First-principles data

At the DFT (r2SCAN) level, the (0001) facet of I1 Pb2 Sb1 [R3̄m, rhombohedral] (remark: on the Pb side of (0001), next to Pb and Sb) shows a barrier to splitting gaseous H2 in r2SCAN of 1.721 eV and a transition-state energy for splitting H2 in r2SCAN of 1.72 eV.
According to DFT (r2SCAN), Au1 O12 S4 Zn15 [Cm, monoclinic] has a volume of 13.7 Å³/atom.
At the r²SCAN+rVV10 level, Ni1 Sr4 Zn3 [Pmm2, orthorhombic] shows an elongation of the equilibrium shape of 1.02, a flatness of the equilibrium shape of 1.42, a share of the equilibrium shape on its main form of face of 35 %, a mean surface energy of the equilibrium shape of 0.61 J/m², a formation energy of a 5 nm particle of 0.022 eV per atom and a sphericity of the equilibrium shape of 0.90.
At the DFT (r2SCAN) level, KAuCd3 [Cmcm] shows an energy of formation of -0.19 eV/atom.
At the DFT (r2SCAN) level, Cu3 Pt2 [R3̄m, rhombohedral] shows a density of 14.55 g/cm³, an energy above competing phases of 33 meV/atom, a cohesive energy of 4.75 eV/atom and a states at Fermi level of 0.36 per eV per atom.
According to DFT (r2SCAN), C1 Hf3 N2 [Immm, orthorhombic] has a resistivity at 300 K of a square wire 8 nm wide in r2SCAN of 18.1 μΩ cm.
According to rev-vdW-DF2, Sn3TeS2 [P-3m1] has an energy of formation of -0.42 eV/atom.
According to DFT (r2SCAN), Ba2 Co1 O4 [P2₁/c, monoclinic] has an energy of formation of -2.29 eV/atom.
According to DFT (r2SCAN), Au1 Te4 Y5 [I4/m, tetragonal] has an energy of the cheapest swap of two unlike atoms of -0.07 eV.
At the DFT (r2SCAN) level, Ba4 O16 Os1 Sn11 [P1, triclinic] shows a bulk modulus of 35 GPa.
According to r²SCAN+U, Ca3 Co16 Hg1 O32 [P1, triclinic] has a shear modulus of 52 GPa and a Young's modulus of 133 GPa.
At the hybrid DFT (HSE06) level, CaYBiS4 [P2/m] shows a computed least direct gap of 2.12 eV and a computed band gap with spin-orbit coupling of 1.79 eV.
At the DFT (r2SCAN) level, the (100) facet of zircon-type holmium arsenate shows an adsorption energy of H on an anion of 0.66 eV.
According to DFT (r2SCAN), the (011̄1) facet of Al1 Ge2 Ir2 [P3̄m1, trigonal] has a work function of 4.67 eV.
According to DFT (r2SCAN), the (010) surface of Ca2Cu2Ag [Cmmm] has a surface energy of 0.74 J/m2.
At the DFT (r2SCAN) level, Au2 Ca1 [Imma, orthorhombic] shows a volume of 22.4 Å³/atom. Experiment gives Au2 Ca1 (Imma) a volume of 21.88 Å³/atom (diffraction).